## GaAlO3 (R32), -2.4% biaxial strain in the (10-10) plane
HSE06@PBE results
computed direct gap Eg,dir: 5.776 eV
lab value: GaAlO3 (alloy, R-3c): band gap = 6.45 eV (film, XPS energy-loss onset)